Task: estimate the PET-OMAD-S+D3(BJ) (machine-learned potential) result for Al3PSb2 in Imm2.
Answer: formation enthalpy -0.16 eV per atom

Q: What does DFT-PBE give for the (100) surface of güggenite (MgCu2O3) (film 8.1 angstroms in thickness)?
A: The largest single-site spin moment (m_max) is 0.000 μ_B.

Task: estimate the HSE06@PBE result for a neutral vacancy on the Se sublattice (next to 4 Cd) in CdZnSSe in P3m1 (32-atom host supercell).
Answer: calculated largest energy gap near the Fermi level 1.823 eV and calculated HOMO-LUMO gap 1.823 eV
In the lab, Cd0.5Zn0.5S0.5Se0.5 (wurtzite, P63mc) shows a band gap of 2.43 eV (film, 300 K, optical transmission).

Q: What does PET-MAD-S 1.6 (machine-learned potential) give for In4P3N in P-43m?
A: The formation enthalpy is -0.21 eV per atom.

Q: What does DFT (LDA) give for the (11-20) surface of PbGeCSi in P3m1 (film 3.8 angstroms in thickness)?
A: The surface energy γ is 0.90 J/m2.

Task: estimate the DFT-PBE result for the (010) surface of TaNb2CN2 in Immm (film 4.4 angstroms in thickness).
Answer: workfunction 3.24 eV

Q: What does DFT-r2SCAN give for neutral Au on the Mg site in CsCl-type MgAu (32-atom host supercell)?
A: The mean density of states in a window of roughly ±0.4 eV centred on E_F is 0.284 states/eV per atom.

Q: What does optB88-vdW give for the (001) surface of Ca2Sn (dicalcium stannide) in Pnma (film 9.6 angstroms in thickness)?
A: The workfunction is 3.15 eV.